Computed values

[N12] IrFeV4Ta2 [Pm, no. 6] (remark: doubtful: it includes the strain energy of another functional's geometry): formation energy = -0.2 eV atom⁻¹
[MACE-MPA-0 (machine-learned potential)] Co16RuFe [C2/m, no. 12]: formation energy = 0.1 eV atom⁻¹
[PET-OMat-S (machine-learned potential)] Cd3Mg2S3Se2 [R3m, no. 160]: formation energy = -0.9 eV atom⁻¹
[PBEsol] Rb2SiH6 [Fm-3m]: formation energy = -0.2 eV atom⁻¹
[MACE-MPA-0 (machine-learned potential)] Li3NiBa2Si2 [P3m1, no. 156]: formation energy = -0.3 eV atom⁻¹
[LDA] TlBr2I [P63/mmc] (remark: doubtful: it includes the strain energy of another functional's geometry): formation energy = -0.6 eV atom⁻¹
[PBEsol] CdCu2La2 [Immm, no. 71]: formation energy = -0.2 eV atom⁻¹
[MACE-MPA-0 (machine-learned potential)] Sc4SnTe3 [Pm-3m]: formation energy = -1.0 eV atom⁻¹
[LDA] Al4SnFe5 [P4/mmm, no. 123] (remark: doubtful: it includes the strain energy of another functional's geometry): formation energy = -0.3 eV atom⁻¹
[PET-OMAD-S (machine-learned potential)] CsInSe3 [Cc]: formation energy = -0.7 eV atom⁻¹
[r²SCAN] Ag2AsOF5 [Imm2]: formation energy = -1.6 eV atom⁻¹
[MS1] Au5Mo3 [Cmmm, no. 65] (remark: doubtful: it includes the strain energy of another functional's geometry): formation energy = 0.3 eV atom⁻¹
[PBEsol+D3] SnSr4BaS6 [C2/m, no. 12] (remark: doubtful: it includes the strain energy of another functional's geometry): formation energy = -2.1 eV atom⁻¹
[HSE06] In8P7Sb [P-4m2, no. 115]: formation energy = -0.3 eV atom⁻¹
[PBEsol] HfBi2Cu2O4SeS [Cmcm, no. 63]: formation energy = -1.5 eV atom⁻¹
[SevenNet-0 (machine-learned potential)] PbSrO3 [I4/mcm, no. 140]: formation energy = -1.7 eV atom⁻¹; vs lab value: PbSrO3 (Pnma): formation enthalpy -1.968 eV/atom (powder, 298.15 K, isoperibol solution calorimetry in 6M HCl)